DFT results

We ran DFT-PBEsol on Cd2 Ge1 Zn1 (No. 216) and found that its density of states within about 0.2 eV of the Fermi level is 0.325 states/eV per atom and its mean Fermi velocity is 9.697 10⁵ m/s.
When B2 CoAl (Pm-3m) (-1% biaxial strain in the (001) plane) is calculated with WC, the density of states within about 0.2 eV of the Fermi level is 0.402 states/eV per atom and the mean Fermi velocity is 2.956 10⁵ m/s.
When Al1 Mo2 N1 (No. 194) is calculated with DFT-PBE, the density of states within about 0.2 eV of the Fermi level is 0.786 states/eV per atom.
We ran DFT-r2SCAN on hcp lithium metal (No. 194) (+3% strain along [0001], no Poisson relaxation) and found that its density of states within about 0.2 eV of the Fermi level is 0.452 states/eV per atom, its mean Fermi velocity is 8.613 10⁵ m/s, its Drude plasma energy (mean over directions) is 6.740 eV, its Drude plasma energy (in the basal plane) is 6.822 eV, its Drude plasma energy (along c) is 6.573 eV and its resistivity times mean free path, ρλ (mean over directions) is 10.01 10⁻¹⁶ Ω m². As measured, unstrained Li (Im-3m) has a plasma energy of 6.4 eV (Drude fit to optical data) and a plasma energy of 6.4 eV (by fitting optical data).
We ran DFT-r2SCAN on W3Mo (Pm-3m) and found that its density of states within about 0.2 eV of the Fermi level is 1.213 states/eV per atom and its mean Fermi velocity is 4.230 10⁵ m/s.
When N2 Nb1 V1 (No. 187) is calculated with DFT-PBEsol, the density of states within about 0.2 eV of the Fermi level is 0.307 states/eV per atom, the mean Fermi velocity is 3.266 10⁵ m/s, the Drude plasma energy (mean over directions) is 3.159 eV, the Drude plasma energy (in the basal plane) is 3.038 eV, the Drude plasma energy (along c) is 3.388 eV and the resistivity times mean free path, ρλ (mean over directions) is 18.23 10⁻¹⁶ Ω m².
We ran DFT-PBEsol on Ag1 Al1 (No. 129) (at the lattice parameters of TiAg) and found that its density of states within about 0.2 eV of the Fermi level is 0.392 states/eV per atom and its mean Fermi velocity is 8.901 10⁵ m/s.
When Heusler TiCu$_{2}$In (No. 225) is calculated with DFT (LDA), the density of states within about 0.2 eV of the Fermi level is 0.473 states/eV per atom, the mean Fermi velocity is 4.468 10⁵ m/s, the shear modulus (Hill average) is 55.15 GPa, the Young's modulus (Hill average) is 147.3 GPa, the elastic constant C11 is 180.9 GPa and the elastic constant C12 is 133.8 GPa.